Na2C2O5 (#5) by HSE06 -> formation energy per atom -1.7 eV/atom
PtGa (#194) by r2SCAN -> formation energy per atom -0.7 eV/atom [experiment: PtGa (P213): formation enthalpy = -114.6 kJ/mol (298 K, direct synthesis calorimetry)]